At the PBEsol level, a (001) slab of MnP-type zirconium monotelluride (7.0 Å film) shows a workfunction of 3.90 eV.
According to PW91, MoIr in P-6m2 has a density of states within about 0.2 eV of the Fermi energy of 0.769 states/eV per atom and an average Fermi velocity of 5.868 10⁵ m/s.
According to PBE0@PBE, a (001) slab of ordered Mg0.5Zn0.5O in I4_1/amd (10.6 Å film) has a valence band maximum below the vacuum level of 6.27 eV.
At the PBE+D3(BJ) level, ordered In0.5Ga0.5S in R3m shows a ΔH_f of -0.62 eV per atom.
According to LDA, Ru5Pt in Pmmn has a density of states within about 0.4 eV of the Fermi energy of 0.952 states/eV per atom.
At the LDA level, a free-standing 2D crystal of alpha-germanium monoselenide in Pnma (1 layer) shows a calculated smallest direct gap of 0.814 eV. Experiment gives GeSe (Pnma) a smallest direct gap of 1.52 eV (nanostructure, 4 layers, diffuse reflectance).
According to HSE06, a neutral Va_Pb center (site 2 of 2) in Pb3ZrTi2O9 in Pmm2 (30-atom cell) has a calculated maximum bandgap in the neighbourhood of the Fermi energy of 2.240 eV and a calculated electronic gap between occupied and empty levels of 1.758 eV.
According to PBEsol, Ga substituting for Si in Ir4SiGe3 in R3 (1 in 4) (remark: doubtful) has a density of states within about 0.4 eV of the Fermi energy of 0.261 states/eV per atom.
At the PBEsol level, a (001) slab of IrCoGe2 in P2_1 (4.8 Å film) shows a calculated band gap of 0.00 eV.
At the PET-OMat-S (machine-learned potential) level, Cd12Se9Te2S in Cm shows a G_Hill of 15.00 GPa, a modulus of elasticity (Hill average) of 40.28 GPa, a maximum zone-centre phonon frequency ω_max of the modelled cell of 248.7 cm-1, a mixing energy relative to Cd4Se3Te and Cd4Se3S in the Cm structure of -1.842 meV atom⁻¹, a Poisson's ratio (Voigt–Reuss–Hill average) of 0.343 and a polycrystalline P-wave velocity of 3.436 km/s.
According to PBE, a neutral Si_Ge center (site 3 of 6) in ordered Ge0.75Si0.25 in P3m1 (32-atom cell, Si-rich) (remark: doubtful: it includes the strain energy of another functional's geometry) has a formation energy of -0.02 eV.
At the PBEsol level, a (100) slab of AuCuIn4 in I422 (6.8 Å film) shows a workfunction of 4.18 eV.